Benchmark for elpasolite Cs2NaUCl6

Formation energy: calculated: r²SCAN+rVV10 -2.335 eV/atom; PET-OMat-S+D3(BJ) (machine-learned potential) -2.127 eV/atom; DFT-PBEsol -1.868 eV/atom; OFR2 -2.047 eV/atom; DFT-r2SCAN -2.282 eV/atom; r²SCAN+U -2.282 eV/atom | lab: -2200 kJ/mol, or -2.28 eV/atom (formation enthalpy, 298.15 K, solution calorimetry)
Lattice constant a: calculated: DFT-PBEsol 10.85 Å | lab: 10.935 Å